DFT results

DFT (r2SCAN) gives PbCdSeTe in #160 (external pressure of 6 GPa) a volume per atom of 26 Å^3/atom.
DFT (PBEsol) gives WPd2NiSi2 in #156 a volume per atom of 13 Å^3/atom.
MACE-MPA-0 (machine-learned potential) gives Ni2GeSi in P21/m (+0.8% biaxial strain in the (100) plane) a volume per atom of 13 Å^3/atom.
PET-OMAD-S (machine-learned potential) predicts that AgBiV4O12 in #2 has a volume per atom of 15 Å^3/atom.
r2SCAN+rVV10 predicts that MoSeTe in #186 has a volume per atom of 23 Å^3/atom.
rev-vdW-DF2 predicts that Pb2TiNbO6 in #25 has a volume per atom of 13 Å^3/atom.
PET-OMAD-S (machine-learned potential) predicts that Sr5Al9 in R-3m (-1% biaxial strain in the (0001) plane) has a volume per atom of 24 Å^3/atom. In experiments on unstrained Sr5Al9 (R-3m), the volume is 25.47 Å³/atom (diffraction).
PBE+D3(BJ) predicts that Sn2SSe2Te in #164 has a volume per atom of 26 Å^3/atom.
PET-OMAD-S (machine-learned potential) predicts that BeHg3S3Se in #160 has a volume per atom of 23 Å^3/atom.
DFT (PBEsol) predicts that ZrNiAl in P-62m (-4.5% biaxial strain in the (0001) plane) has a volume per atom of 15 Å^3/atom.
SevenNet-0 (machine-learned potential) gives Hf2Zr3O10 in #166 (external pressure of 6 GPa) a volume per atom of 11 Å^3/atom.
PET-MAD-S 1.6 (machine-learned potential) gives CuCl in #141 (ε_[100] = +1.6%, uniaxial) a volume per atom of 21 Å^3/atom. Measurements on unstrained CuCl (P63mc) find a volume of 21.25 Å³/atom (diffraction).
GFN1-xTB (tight binding) gives Sn2Si in Imm2 (at 4 GPa) a volume per atom of 27 Å^3/atom.
DFT (PBEsol) predicts that zinkosite (ZnSO4) (ε_[010] = +1.6%, uniaxial) has a volume per atom of 12 Å^3/atom. Measurements on unstrained ZnSO4 (Pnma) find a volume of 11.48 Å³/atom (diffraction).
DFT (PBE) gives V2Se5 in #139 a volume per atom of 35 Å^3/atom.
DFT (PBE) gives Ta3NbAs3P in #5 a volume per atom of 17 Å^3/atom.